Simulation summary

Formula & Space group & System & Method & Remark & Result & experiment \\
\hline
HfV$_{5}$C$_{3}$N$_{3}$ & P3m1 & - & r2SCAN meta-GGA & - & density of states within about 0.4 eV of the Fermi energy 0.488 states/eV per atom & - \\
Nb$_{7}$Au & P4/mmm & at p = 4 GPa & optB88-vdW & - & V/N 17.8 Å³/atom & - \\
Ba$_{3}$SrTa$_{2}$O$_{9}$ & P-3m1 & - & HISS & - & V/N 15.3 Å³/atom & Ba3SrTa2O9 (P63/mmc): volume 16.34 Å³/atom (diffraction) \\
PbSiO$_{4}$ & C222$_{1}$ & - & DFT (PBEsol) & - & V/N 14.8 Å³/atom & - \\
TaPt & P4/nmm & - & DFT (PBEsol) & without LO-TO splitting & top zone-centre optical mode 181 cm^-1 & - \\
Ta$_{3}$Ti$_{3}$N$_{4}$ & P4mm & - & DFT (PBEsol) & - & density of states within about 0.2 eV of the Fermi energy 0.481 states/eV per atom; G$_{VRH}$ 127.6 GPa; aggregate Young's modulus Y (VRH) 330.4 GPa; C$_{11}$ 471.3 GPa; C$_{12}$ 230.2 GPa; C$_{13}$ 169.7 GPa & - \\
ScRh$_{2}$PtB & P4/mmm & - & DFT (PBEsol) & - & bulk modulus 218 GPa & - \\
FeSi & P6/mmm & - & r2SCAN+rVV10 & doubtful & electron spin polarization in an energy window around E$_{F}$ -38.53 % & - \\
InGa$_{5}$BAs$_{7}$ & R3m & - & SG4 & - & theoretical band gap 0.00 eV & - \\
Cu2Se & C2/m & - & rVV10 & - & V/N 17.1 Å³/atom & Cu2Se (F-43m): volume 16.60 Å³/atom (diffraction) \\
IrCo$_{2}$Al$_{2}$Ga & I4/mmm & - & DFT (PBEsol) & - & density of states within about 0.4 eV of the Fermi energy 0.421 states/eV per atom; electron spin polarization in an energy window around E$_{F}$ 10.35 %; G$_{VRH}$ 108.0 GPa; aggregate Young's modulus Y (VRH) 276.7 GPa; highest zone-center phonon frequency of the computed cell 382.7 cm^-1; maximum local spin moment 0.199 Bohr magnetons & - \\
CaMgTi$_{2}$O$_{6}$ & R3 & - & SOGGA & - & formation energy referenced to the R-3 phases of MgTiO$_{3}$ and CaTiO$_{3}$ 6.025 meV/atom & - \\
211 MAX phase V$_{2}$AlC & - & biaxially strained by -0.5% in the (11-20) plane & HSE06 hybrid DFT & - & V/N 11.5 Å³/atom & - \\
K$_{2}$HgF$_{5}$ & P4/mmm & - & r2SCAN meta-GGA & - & lowest Γ-point phonon frequency excluding acoustic modes (imaginary reported as negative) -57.37 cm^-1 & - \\
Mo$_{2}$RhCu & P4/mmm & - & DFT (PBEsol) & - & lowest Γ-point phonon frequency excluding acoustic modes (imaginary reported as negative) 150.2 cm^-1 & - \\
NbIrAl$_{2}$ & P4/mmm & - & DFT-LDA & - & lowest Γ-point phonon frequency excluding acoustic modes (imaginary reported as negative) 130.5 cm^-1 & - \\